{"formula": "MoAg", "sg": "R-3m, no. 166", "xc": "PET-OMat-S (machine-learned potential)", "remark": "without LO-TO splitting", "highest-frequency Γ mode without LO–TO splitting [cm^-1]": 185}
{"formula": "Au2InSn2Sb", "sg": "P-4m2, no. 115", "xc": "MACE-MPA-0 (machine-learned potential)", "remark": "without LO-TO splitting", "highest-frequency Γ mode without LO–TO splitting [cm^-1]": 128}
{"formula": "YSc2N3", "sg": "P-3m1, no. 164", "xc": "PET-MAD-S 1.6+D3(BJ) (machine-learned potential)", "remark": "without LO-TO splitting", "highest-frequency Γ mode without LO–TO splitting [cm^-1]": 645}
{"formula": "LiGaCl4", "case": "sheet", "xc": "PBE", "remark": "without LO-TO splitting", "highest-frequency Γ mode without LO–TO splitting [cm^-1]": 369}
{"formula": "GeTe", "case": "sheet", "xc": "PW91", "remark": "without LO-TO splitting", "highest-frequency Γ mode without LO–TO splitting [cm^-1]": 182}
{"formula": "ordered Ge0.75Sn0.25", "sg": "Cmmm, no. 65", "xc": "PBEsol", "remark": "without LO-TO splitting", "highest-frequency Γ mode without LO–TO splitting [cm^-1]": 186}
{"formula": "NiMo2", "sg": "P-3m1, no. 164", "xc": "PBEsol", "remark": "without LO-TO splitting", "highest-frequency Γ mode without LO–TO splitting [cm^-1]": 236}
{"formula": "Ag3Sn", "sg": "Pm-3m, no. 221", "xc": "MACE-MPA-0 (machine-learned potential)", "remark": "without LO-TO splitting", "highest-frequency Γ mode without LO–TO splitting [cm^-1]": 118}
{"formula": "ScBAlN3", "sg": "P3m1, no. 156", "xc": "PET-MAD-S 1.6 (machine-learned potential)", "remark": "without LO-TO splitting", "highest-frequency Γ mode without LO–TO splitting [cm^-1]": 778}
{"formula": "GaTe", "case": "sheet, +1.5% in-plane biaxial strain", "xc": "LDA", "remark": "without LO-TO splitting", "highest-frequency Γ mode without LO–TO splitting [cm^-1]": 288}
{"formula": "In4TeSe2S", "sg": "P3m1", "xc": "SevenNet-l3i5+D3(BJ) (machine-learned potential)", "remark": "without LO-TO splitting", "highest-frequency Γ mode without LO–TO splitting [cm^-1]": 244}
{"formula": "cubic BaZrO3", "sg": "Pm-3m", "case": "at 5 GPa", "expt.": "BaZrO3 (cubic perovskite, Pm-3m) at ambient pressure: highest zone-centre phonon 516 cm⁻¹ (single crystal, infrared reflectivity with Kramers-Kronig analysis)", "xc": "PET-MAD-S 1.6 (machine-learned potential)", "remark": "without LO-TO splitting", "highest-frequency Γ mode without LO–TO splitting [cm^-1]": 523}
{"formula": "HfLu", "sg": "P-6m2, no. 187", "case": "with the lattice vectors of HfZr", "xc": "MACE-MPA-0 (machine-learned potential)", "remark": "without LO-TO splitting", "highest-frequency Γ mode without LO–TO splitting [cm^-1]": 98}
{"formula": "tetragonal SrC2", "sg": "I4/mmm", "case": "+3% uniaxial strain along [110]", "expt.": "unstrained SrC2 (I4/mmm): highest zone-centre phonon 1850 cm⁻¹ (powder)", "xc": "r2SCAN", "remark": "without LO-TO splitting", "highest-frequency Γ mode without LO–TO splitting [cm^-1]": 1907}
{"formula": "WPN3", "sg": "Amm2", "xc": "MACE-MPA-0 (machine-learned potential)", "remark": "without LO-TO splitting", "highest-frequency Γ mode without LO–TO splitting [cm^-1]": 985}
{"formula": "half-Heusler YPdBi", "xc": "PBE", "remark": "without LO-TO splitting", "highest-frequency Γ mode without LO–TO splitting [cm^-1]": 153}
{"formula": "δ′-NbN", "sg": "P63/mmc, no. 194", "case": "(0001) plane strained biaxially by +1%", "xc": "PET-OMat-S (machine-learned potential)", "remark": "without LO-TO splitting", "highest-frequency Γ mode without LO–TO splitting [cm^-1]": 638}
{"formula": "Pt10GaAlP2", "sg": "Pmmm, no. 47", "xc": "SevenNet-0 (machine-learned potential)", "remark": "without LO-TO splitting", "highest-frequency Γ mode without LO–TO splitting [cm^-1]": 273}
{"formula": "ordered W0.5Mo0.5S2", "case": "sheet, uniaxial strain εxx = +3.2%, x ∥ shortest lattice vector", "xc": "PBEsol", "remark": "without LO-TO splitting", "highest-frequency Γ mode without LO–TO splitting [cm^-1]": 454}
{"formula": "MoSSe", "sg": "P-6m2", "case": "-1% biaxial strain in the (0001) plane", "expt.": "MoSSe (P3m1): highest zone-centre phonon 442 cm⁻¹ (film, 1 layer, 10 K, Raman)", "xc": "LDA", "remark": "without LO-TO splitting", "highest-frequency Γ mode without LO–TO splitting [cm^-1]": 469}
{"formula": "Ba3TaTi2O9", "sg": "P4/mmm, no. 123", "xc": "MACE-MPA-0 (machine-learned potential)", "remark": "without LO-TO splitting", "highest-frequency Γ mode without LO–TO splitting [cm^-1]": 555}
{"formula": "Pb2TiSiO6", "sg": "Fm-3m, no. 225", "xc": "PBEsol", "remark": "without LO-TO splitting", "highest-frequency Γ mode without LO–TO splitting [cm^-1]": 773}
{"formula": "tetragonal PbTiO3", "sg": "P4mm", "expt.": "highest zone-centre phonon 794 cm⁻¹ (tetragonal, single crystal, A1(LO3) mode, Raman)", "xc": "PBEsol", "remark": "without LO-TO splitting", "highest-frequency Γ mode without LO–TO splitting [cm^-1]": 653}
{"formula": "Al4P3As", "sg": "Cm", "xc": "PBE", "remark": "without LO-TO splitting", "highest-frequency Γ mode without LO–TO splitting [cm^-1]": 422}